DFT results

crystal & space group & case & functional & remark & result & measured \\
\hline
Ti3Co3GeSi2 & P-62m & -0.8% biaxial strain in the (0001) plane & MACE-MPA-0 (machine-learned potential) & - & V/N 13.2 Å3/atom & - \\
GaAl4Sb5 & Imm2 & - & DFT (PBEsol) & - & formation energy per atom -0.11 eV per atom & - \\
trigonal LiSrLaHf₃O₉ & P3m1, no. 156 & - & DFT (PBE) & - & theoretical Eg (direct) 3.669 eV & - \\
rhombohedral InGa₂Al₂N₅ & R3m, no. 160 & - & PET-MAD-S 1.6 (machine-learned potential) & - & formation energy per atom -0.88 eV per atom & - \\
hcp titanium & - & +2.4% (0001) biaxial strain, out-of-plane dimension fixed & DFT (PBEsol) & without LO-TO splitting & highest-frequency Γ mode without LO–TO splitting 187 cm-1 & - \\
rhombohedral CaNTe₃ & R3̄, no. 148 & - & PBE+D3(BJ) & - & near-Fermi-level density of states (DOS, window half-width ≈ 0.2 eV) 0.257 states/eV per atom & - \\
tetragonal Cu₂MnSiTe₄ & I4̄2m, no. 121 & under 4 GPa pressure & PET-OMat-S (machine-learned potential) & - & V/N 25.8 Å3/atom & - \\
monoclinic HfTiMo₂ & P2/m, no. 10 & under 1.5 GPa pressure & DFT (PBE) & - & V/N 17.1 Å3/atom & - \\
monoclinic SnWO₅ & Pm, no. 6 & (010) biaxial strain, ε = +0.75% & DFT (r2SCAN) & doubtful & me* 0.64 mₑ & - \\
trigonal InAl₅N₆ & P3m1, no. 156 & - & DFT (PBEsol) & - & reciprocal of the direction-averaged inverse hole effective mass 0.781 mₑ & - \\
cubic Ca₂ZrTiO₆ & Fm3̄m, no. 225 & - & DFT (PBE) & - & me* 0.61 mₑ & - \\
monoclinic Li₂TiO₃ (lithium metatitanate) & C2/c, no. 15 & constrained to the Li₂ZrO₃ lattice & hybrid DFT (HSE06) & - & theoretical Eg (direct) 3.739 eV & - \\
RuSe2 & Pa-3 & - & DFT (PBEsol) & - & V/N 17.3 Å3/atom & volume 17.42 Å³/atom (diffraction) \\
NbSe₂ (niobium diselenide) & - & nanosheet, under an in-plane biaxial strain of +2.4% & SevenNet-0 (machine-learned potential) & - & lowest zone-centre optic mode frequency (negative when imaginary) 99.29 cm-1 & - \\
half-Heusler titanium cobalt antimonide & - & under 2 GPa pressure & LDA+U+SOC & - & lowest zone-centre optic mode frequency (negative when imaginary) 250.5 cm-1 & - \\
trigonal Pb₂SSe & P3m1, no. 156 & - & MS2 & - & me* 0.32 mₑ & - \\
tetragonal BaPbZr₂O₆ & I4mm, no. 107 & under uniaxial strain of +1% in the [100] direction, other dimensions fixed & DFT (PBEsol) & - & strain-induced change in total energy 0.975 meV per atom; applied uniaxial stress (σ > 0 for tension) 2.522 GPa & - \\
triclinic ScTaO₄ (scandium tantalate) & P1̄, no. 2 & +1.5% [100] uniaxial strain & DFT (PBEsol) & - & ε(0) 20.3 & - \\
Fe4Co3Ni & P4/mmm & - & DFT (LDA) & - & near-Fermi-level density of states (DOS, window half-width ≈ 0.2 eV) 1.111 states/eV per atom; spin polarization P close to the Fermi level -73.37 %; largest atomic spin magnetic moment 2.630 Bohr magnetons & - \\
monoclinic PtCu₃Sn₄ & P2/m, no. 10 & (010) biaxial strain, ε = +1% & DFT (LDA) & - & near-Fermi-level density of states (DOS, window half-width ≈ 0.2 eV) 0.334 states/eV per atom; strain-induced change in total energy 1.408 meV per atom; half-trace of the in-plane stress tensor (compression negative) 1.147 GPa & - \\
CsCl-type lithium auride & Pm3̄m, no. 221 & - & SCAN & doubtful: it includes the strain energy of another functional's geometry & formation energy per atom -0.64 eV per atom & - \\
monoclinic CdFe₂Al₂O₇ & C2/c, no. 15 & - & PBE+U & - & unit-cell edge length a 13.03 angstrom; lattice parameter b 9.174 angstrom; unit-cell edge length c 5.597 angstrom; β (conventional cell) 104.6 deg & - \\
monoclinic SnGeSi₁₀ & Cm, no. 8 & (100) biaxial strain, ε = -2% & DFT (r2SCAN) & - & unit-cell edge length a 6.831 angstrom; lattice parameter b 11.53 angstrom; unit-cell edge length c 6.658 angstrom; D_calc 3.162 g/cm³; mean distance to the closest neighbouring atom 2.342 angstrom; minimum first-shell distance around Sn 2.516 angstrom & - \\
PtPdNi2Si4 & Pm & +0.8% biaxial strain in the (010) plane & DFT (PBEsol) & - & near-Fermi-level density of states (DOS, window half-width ≈ 0.2 eV) 0.268 states/eV per atom; half-trace of the in-plane stress tensor (compression negative) 1.472 GPa & - \\
orthorhombic Ti₂CdPb & Pmmm, no. 47 & - & r2SCAN+rVV10 & - & near-Fermi-level density of states (DOS, window half-width ≈ 0.2 eV) 0.705 states/eV per atom; average electron speed at the Fermi level 3.452 10⁵ m/s & - \\
Hg2SeTe & R3m & - & DFT (PBEsol) & - & lowest zone-centre optic mode frequency (negative when imaginary) 19.80 cm-1 & - \\
trigonal MgAgNiF₆ & P3̄1c, no. 163 & - & DFT (r2SCAN) & - & largest atomic spin magnetic moment 1.840 Bohr magnetons & - \\
orthorhombic Lu₃TaO₇ & Cmmm, no. 65 & - & vdW-DF-cx & - & me* 0.47 mₑ & - \\
tetragonal CaLaAlO₄ & I4mm, no. 107 & - & HSE06@PBE & - & theoretical Eg (direct) 5.357 eV & - \\
rhombohedral InGaNSb & R3m, no. 160 & (0001) biaxial strain, ε = -1% & DFT (PBEsol) & - & unit-cell edge length a 3.833 angstrom; unit-cell edge length c 19.86 angstrom; D_calc 6.314 g/cm³; mean distance to the closest neighbouring atom 2.175 angstrom; minimum first-shell distance around N 1.932 angstrom; longest center-to-vertex distance in the N coordination polyhedron 1.932 angstrom & - \\
tetragonal YCo₄Ga₈ & I4/mmm, no. 139 & - & DFT (PBE) & - & largest atomic spin magnetic moment 0.000 Bohr magnetons & - \\
hexagonal MgSc₂C₂ & P6̄m2, no. 187 & (0001) biaxial strain, ε = -1% & DFT (PBE) & - & perpendicular strain ε⊥ along the (0001) normal 0.263 % & - \\